Simulation summary

According to HSE06@PBE, Zn2GaAl3O8 (R-3m) has a theoretical Eg^dir of 5.479 eV.
At the PBEsol level, Ag3Cd2Eu (Cmmm) (with the lattice vectors of EuAg3Au2) shows a largest on-site spin moment of 6.562 μ_B.
According to PBEsol, Ag3AsO3 (R3c) (ε_biax = -2% in the (0001) plane) has a strain perpendicular to the (0001) plane of 2.287 %.
According to PBE+D3(BJ), Re2Sn2S7Se (P3m1) has a cell volume per atom of 20 Å^3/atom.
At the PBEsol level, TiIr2NbO8 (Imm2) shows a cell volume per atom of 11 Å^3/atom.
According to PBEsol, TaTi (Cmmm) has a cell volume per atom of 17 Å^3/atom.
According to MACE-MPA-0 (machine-learned potential), Cu3Ni2 (R-3m) (uniaxial strain ∥ [0001]: +3%, transverse dimensions constant) has a strain energy per atom of 8.689 meV atom⁻¹ and a uniaxial normal stress (compression negative) of 7.842 GPa.
Experiment gives TiO2 (P42/mnm) a bulk modulus of 224 GPa (rutile). At the PBE level, rutile (TiO2) shows a K0 of 207 GPa.
In the lab, Ni (Fm-3m) shows a C12 of 147 GPa (single crystal, bulk value, ultrasonic), a C44 of 124.2 GPa (single crystal, 298 K), an ordered moment of 0.6 μB (fcc, for Ni, 0 K, neutron diffraction), a Poisson's ratio of 0.31 (fcc, 298 K), a longitudinal speed of sound of 5480 m/s (polycrystal, unmagnetized) and a transverse speed of sound of 3 km/s (polycrystal, 295 K). At the PBEsol level, Ni shows a second-order elastic constant C12 of 183.1 GPa, a second-order elastic constant C44 of 145.8 GPa, a largest on-site spin moment of 0.644 μ_B, an isotropic Poisson ratio (VRH) of 0.300, a polycrystalline longitudinal elastic wave velocity vl of 6.228 km/s and a S-wave velocity of the polycrystalline material of 3.331 km/s.
At the PBE level, PtFeMn (Fmm2) (uniaxial strain ∥ [001]: -4.5%, transverse dimensions constant) shows an average DOS within approximately ±0.4 eV of the Fermi level of 1.040 states/eV per atom, a largest on-site spin moment of 2.304 μ_B and a uniaxial normal stress (compression negative) of -12.83 GPa.
According to RPBE, Al8CuPtIr2 (C222) (+1.2% axial strain in the [001] direction) has a theoretical band gap of 0.0 eV.
At the LDA level, Li2TaSbO6 (R3) (-1% biaxial strain in the (0001) plane) shows a theoretical Eg^dir of 3.634 eV.
At the PBE level, NbLi2PO6 (R3) shows a ΔHf of -2.2 eV atom⁻¹.
According to HSE06, AlScInN3 (P21) (with the lattice vectors of InGaAlN3) has a theoretical band gap of 4.1 eV.
According to LDA, Hg3Sb (Pm-3m) has a cell volume per atom of 23 Å^3/atom.
According to r2SCAN+rVV10, AuHf2 (I4/mmm) has an average DOS within approximately ±0.2 eV of the Fermi level of 0.305 states/eV per atom and a mean magnitude of the group velocity on the Fermi surface of 5.553 10⁵ m/s.
According to PBEsol, Pt3Pd (Pm-3m) has a lattice parameter a of 3.903 Å, a calculated density of 19.32 g cm⁻³ and an average distance from each atom to its closest neighbor of 2.760 Å.
At the LDA level, Hf2YKO6 (Amm2) shows a theoretical Eg^dir of 4.272 eV.
According to PBE+U, V2CuMn3O9 (P3c1) has a net magnetization of 0.9 μB per atom.
According to PBEsol, Zr2SrBaO6 (Amm2) (+0.75% axial strain in the [010] direction) has an average electron effective mass of 0.51 m₀.
At the PBE level, GaInAs2 (P3m1) shows a cell volume per atom of 27 Å^3/atom.
According to PBE+D3(BJ), VZrHfTe6 (P3m1) has a cell volume per atom of 27 Å^3/atom.
At the GFN1-xTB (tight binding) level, SnMo2WSe8 (P-6m2) (remark: doubtful: it relaxed to a cell whose proportions differ from the given one's by over 8%) shows an average DOS within approximately ±0.4 eV of the Fermi level of 0.170 states/eV per atom.
According to PBEsol, LiAgPtSn (F-43m) has an average DOS within approximately ±0.2 eV of the Fermi level of 0.312 states/eV per atom, a mean magnitude of the group velocity on the Fermi surface of 10.38 10⁵ m/s, a VRH shear modulus G of 19.71 GPa, an isotropic Young's modulus in the Voigt–Reuss–Hill (VRH) scheme of 55.95 GPa, a second-order elastic constant C11 of 117.2 GPa and a second-order elastic constant C12 of 114.6 GPa.
At the LDA level, Ni8PdFe2Mn (P4mm) shows an average DOS within approximately ±0.4 eV of the Fermi level of 1.005 states/eV per atom, a spin polarisation near the Fermi level of -33.39 % and a largest on-site spin moment of 3.111 μ_B.
According to r2SCAN+D4, AcI3 (P63/m) has a cell volume per atom of 42 Å^3/atom.
According to r2SCAN, InMgAg4La2 (P4/mmm) has a ΔHf of -0.3 eV atom⁻¹.
Experimentally, unstrained CaNiSi2O6 (C2/c) has a volume of 10.89 Å³/atom (diffraction). According to rigid-ion Morse (force field), CaNiSi2O6 (C2/c) (-1% uniaxial strain along [001]) has a cell volume per atom of 11 Å^3/atom.
At the r2SCAN level, Cs2RbAsBr6 (Fm-3m) (+0.5% biaxial strain in the (001) plane) shows a cell volume per atom of 41 Å^3/atom.
According to r2SCAN+D3(BJ), SiCl3 (C2/m) (shear strain of +6.75% between the [010] and [100] directions) has a lowest q = 0 optical phonon frequency ν_opt (minus sign if imaginary) of 28.60 cm-1.
According to PBEsol, SnSi5 (P3m1) has a second-order elastic constant C44 of 43.68 GPa, an isotropic Poisson ratio (VRH) of 0.256, an empirically predicted hardness HV of 6.967 GPa, a polycrystalline longitudinal elastic wave velocity vl of 6.593 km/s, a S-wave velocity of the polycrystalline material of 3.778 km/s and a θD^el of 444.7 K.
At the SevenNet-0 (machine-learned potential) level, WTa3Hf2C6 (Cm) (ε_biax = -1% in the (001) plane) shows a strain energy per atom of 2.852 meV atom⁻¹ and a direction-averaged in-plane stress σip (positive for tension) of -3.986 GPa.